Calculated properties

formula  symmetry  system  theory  remark  volume [Å³ per atom]  expt.
α-ThSi2-type lanthanum digermanide  #141  +1.5% uniaxial strain along [001]  HSE06  -  24.1  -
ZnAl2O4 spinel  Fd-3m  -1.5% uniaxial strain along [110]  PET-OMAD-S (machine-learned potential)  -  9.4  unstrained ZnAl2O4 (Fd-3m): volume 9.44 Å³/atom (diffraction)
Cs2AuCl  #63  -  BEEF-vdW  doubtful: it relaxed to a cell whose proportions differ from the given one's by over 8%  47.2  -
MgTe (magnesium telluride)  #216  -1% biaxial strain in the (111) plane  LDA  -  32.7  unstrained MgTe (P63mc): volume 33.00 Å³/atom (diffraction)
Ti2SnN  P63/mmc  -  HSE06  -  14.3  -
Ti3S3Se2Te  R3  at 0.5 GPa  HSE06+D3(BJ)  -  19.7  -
LaCu  #194  -  HSE06  -  26.1  -
NaLuO2  #194  -  r2SCAN+D3(BJ)-ATM  -  13.1  -
Mg2Pb2SeTe3  #115  -  r2SCAN+rVV10  -  37.9  -
Ir2PdZn3  Cmmm  -  HSE06  -  13.7  -
Ge2STe  #8  -1% biaxial strain in the (001) plane  WC  -  22.5  -
CoNi2Ga  #123  -  HSEsol  -  11.3  -
TaIrRhNi  #47  -  mBEEF  -  13.5  -
InAl3N3Sb  #6  -  HSE06  -  16.1  -
LaZnGa3  #107  -  AM05  -  19.4  -
TaNbSi3C5  #156  at 3 GPa  HISS+SOC  -  11.6  -
Zn5S3SeTe  #44  -  HSE06  -  22.3  -
AlIn2As3  P6322  -  r2SCAN  -  21.7  -
SnGe2SiO8  #65  -  r2SCAN  -  9.6  -
TaMnIrAl  F-43m  +1.5% uniaxial strain along [111]  r2SCAN50  -  13.9  -
Hf4IrAu  P4/mmm  +1% uniaxial strain along [001]  HSE06  -  19.7  -
InGa3PBi3  P3m1  -  PBEsol  -  30.0  -
Ta2CoAl3  #166  at 2.5 GPa  BEEF-vdW  -  14.6  -
Ni8Sn  I4/mmm  +1.5% biaxial strain in the (001) plane  r2SCAN  -  11.6  -